B3LYP predicts that Ce3Ga3Ge2O10S3 in P-62c, no. 190 has a spin magnetic moment μS on the cerium atom of 0.94 μB.
GGA-PBEsol gives CeRhAs in Pnma, no. 62 a spin magnetic moment μS on the cerium atom of 0.00 μB.
vdW-DF2 predicts that filled skutterudite CeFe4P12 in Im-3, no. 204 has a spin magnetic moment μS on the cerium atom of 0.00 μB.
revPBE+D3 predicts that CeRhIn5 in P4/mmm, no. 123 has a spin magnetic moment μS on the cerium atom of 0.69 μB. In experiments on it, the ordered moment is 0.59 μB (tetragonal HoCoGa5-type, single crystal, for Ce, neutron diffraction refinement).
PBE+D3 predicts that CeS in Fm-3m has a spin magnetic moment μS on the cerium atom of 0.00 μB. Experiment gives it an ordered moment of 0.57 μB (cubic, for Ce, 4.2 K).
vdW-DF3-opt2 gives CeB4 in P4/mbm, no. 127 a spin magnetic moment μS on the cerium atom of 0.00 μB.
vdW-DF2 predicts that NaCl-type CeN has a spin magnetic moment μS on the cerium atom of 0.68 μB.
GGA-PBEsol gives CePt in Cmcm, no. 63 a spin magnetic moment μS on the cerium atom of 0.36 μB.